Calculated properties

Calculations on hexagonal vanadium diselenide (VSe2) in P63mc (at the lattice parameters of TaSe2) with HSE06+D3(BJ) yield a magnetic moment per atom of 0.35 μB/atom.

With r2SCAN+D4, we obtain for Yb4As2O in I4/mmm an electron effective mass of 0.22 m_e.

With DFT-PBEsol, we obtain for monoclinic FeTi2S4 in C2/m (under 2 GPa) a unit-cell edge length a of 12.17 angstrom, a lattice parameter b of 3.304 angstrom, a lattice parameter c of 5.634 angstrom, a density of 4.598 g/cm3, an average nearest-neighbor distance ⟨dNN⟩ of 2.285 angstrom and a ⟨d⟩ from the Fe site to its 6 NNs of 2.248 angstrom. As measured, FeTi2S4 (C2/m) has a = 12.943, b = 3.437, c = 5.953 Å (powder, on the paper's own axes). As measured, FeTi2S4 (heideite, C2/m) at ambient pressure has a density of 3.95 g/cm³.

Calculations on hexagonal indium bismuthide (InBi) in P-6m2 with PET-OMAD-S (machine-learned potential) (remark: doubtful: it relaxed to a cell whose proportions differ from the given one's by over 8%) yield an atomic volume of 28.4 A^3/atom. Measurements on InBi (P4/nmm) find a volume of 29.88 Å³/atom (diffraction).

With GAM, we obtain for monoclinic Ag2ZnSiSSe3 in Cm (remark: doubtful) a mh* (harmonic average over directions) of 0.851 m_e.

With DFT-PBEsol, we obtain for monoclinic Pd8SbP2 in C2/m a ΔEf of -0.51 eV per atom.

Calculations on cubic triniobium tin (ε_[001] = +1.6%, uniaxial) with DFT-PBEsol yield an electronic DOS in a window of about ±0.2 eV centered on the Fermi energy of 1.294 states/eV per atom, an E_strain of -0.581 meV/atom and a σ_uniaxial (tensile > 0) of 1.696 GPa.

Calculations on hexagonal MnFe in P6mm with DFT (LDA) yield an electronic DOS in a window of about ±0.2 eV centered on the Fermi energy of 1.294 states/eV per atom, a spin polarization around the Fermi energy of -32.29 % and a largest atomic spin magnetic moment of 3.620 μ_B.

Calculations on tetragonal YRh2Si2 in I4/mmm with AM05 yield an electronic DOS in a window of about ±0.4 eV centered on the Fermi energy of 0.431 states/eV per atom.

With r2SCAN+SOC, we obtain for monoclinic InAl2P2Sb in Cm a ΔEf of -0.46 eV per atom.

Calculations on tetragonal HfAlN in P4/nmm with r2SCAN+rVV10 yield a calculated bandgap energy of 0.00 eV.

Calculations on orthorhombic CH3GeNO in Pnma (under 6 GPa) with HSE06+BSE yield an Eb (lowest direct exciton) of 1.599 eV, an EX (lowest bright state) of 5.340 eV and a refractive index at λ = 589 nm from the Bethe–Salpeter equation of 1.902.